First-principles data

compound & space group & case & theory & result & measured \\
\hline
Li14Mn2O9 & P-3 & +2% biaxial strain in the (0001) plane & HSE06 & lattice constant a 5.914 Å; lattice constant c 7.863 Å; density 2.447 g/cm³; mean distance to the nearest neighbour 1.906 Å; shortest distance from O to its first shell of neighbours 1.874 Å; longest distance from O to its first shell of neighbours 2.212 Å & - \\
Ni$_{2}$CuAuTe$_{8}$ & C2/m & - & r2SCAN+rVV10 & lattice constant a 10.38 Å; lattice constant b 7.903 Å; lattice constant c 8.686 Å; density 8.058 g/cm³; mean distance to the nearest neighbour 2.613 Å; β of the conventional cell 126.0 ° & - \\
TiPt$_{2}$S$_{5}$Se & Cm & -0.75% axial strain in the [100] direction & r2SCAN+D3(BJ) & lattice constant a 12.69 Å; lattice constant b 3.522 Å; lattice constant c 7.999 Å; density 6.484 g/cm³; mean distance to the nearest neighbour 2.380 Å; shortest distance from Ti to its first shell of neighbours 2.334 Å & - \\
Fe$_{4}$Ni$_{3}$ & I4/mmm & - & r2SCAN & lattice constant a 2.491 Å; lattice constant c 25.48 Å; density 8.392 g/cm³; mean distance to the nearest neighbour 2.484 Å; shortest distance from Ni to its first shell of neighbours 2.466 Å; longest distance from Ni to its first shell of neighbours 2.505 Å & - \\
In4AlN4Sb & R3m & -1% biaxial strain in the (0001) plane & r2SCAN & lattice constant a 3.346 Å; lattice constant c 53.86 Å; density 6.334 g/cm³; mean distance to the nearest neighbour 2.139 Å; shortest distance from Al to its first shell of neighbours 1.857 Å; longest distance from Al to its first shell of neighbours 2.004 Å & - \\
C20H10N2 & P-1 & at 3 GPa & r2SCAN+D3(BJ) & lattice constant a 3.542 Å; lattice constant b 12.07 Å; lattice constant c 13.01 Å; density 1.669 g/cm³; mean distance to the nearest neighbour 1.169 Å; shortest distance from H to its first shell of neighbours 1.077 Å & C20H10N2 (P-1): a = 3.79, b = 12.861, c = 13.503 Å (100 K, X-ray diffraction, on the paper's own axes) \\
Chevrel-phase NpMo$_{6}$Se$_{8}$ & R-3 & - & PBEsol & lattice constant a 9.250 Å; lattice constant c 11.85 Å; density 8.198 g/cm³; mean distance to the nearest neighbour 2.543 Å; shortest distance from Se to its first shell of neighbours 2.503 Å; longest distance from Se to its first shell of neighbours 2.995 Å & a = 9.45, c = 11.91 Å (rhombohedral, hexagonal axes) \\
YSc$_{2}$In$_{3}$N$_{6}$ & Cm & - & PBEsol & lattice constant a 16.97 Å; lattice constant b 3.282 Å; lattice constant c 5.654 Å; density 6.763 g/cm³; mean distance to the nearest neighbour 2.283 Å; β of the conventional cell 108.7 ° & - \\